r2SCAN+D3(BJ) gives LiNCO (Cmcm) (remark: without LO-TO splitting) a top zone-centre optical mode of 2237 1/cm. r²SCAN gives Ba2Sr2P2O (#139) ((001)-plane biaxial strain: +2%) (remark: without LO-TO splitting) a top zone-centre optical mode of 304 1/cm. SevenNet-0 (machine-learned potential) predicts that Hf2Mn3Ir (R-3m) (remark: not the ground state; doubtful: it relaxed to a cell whose proportions differ from the given one's by over 8%; without LO-TO splitting) has a top zone-centre optical mode of 308 1/cm. PET-OMat-S (machine-learned potential) predicts that Re4S4Te3Se (R3m) (+1% biaxial strain in the (0001) plane, other dimensions held) (remark: without LO-TO splitting) has a top zone-centre optical mode of 435 1/cm. GGA-PBEsol predicts that wurtzite CdS (uniaxial strain ∥ [1-100]: -1%) (remark: without LO-TO splitting) has a top zone-centre optical mode of 297 1/cm. In experiments on CdS (F-43m), the highest zone-centre phonon is 246 cm⁻¹ (film, 4.1 nm, 100 K, in situ resonant Raman). PET-MAD-S 1.6+D3(BJ) (machine-learned potential) gives Mg8SeSTe6 (#6) (uniaxial strain ∥ [010]: +2%) (remark: without LO-TO splitting) a top zone-centre optical mode of 325 1/cm. GGA-PBEsol predicts that Cs2K2CdP2 (#166) (remark: without LO-TO splitting) has a top zone-centre optical mode of 345 1/cm. GGA-PBEsol gives TiCu2Al (#225) (ε_biax = +1.6% in the (001) plane, all other strains zero) (remark: without LO-TO splitting) a top zone-centre optical mode of 283 1/cm.